First-principles data

In the lab, FeAsO4 (P21/c) shows a volume of 12.36 Å³/atom (diffraction). According to r2SCAN+U, monoclinic FeAsO4 has an average volume per atom of 12.5 Å^3/atom.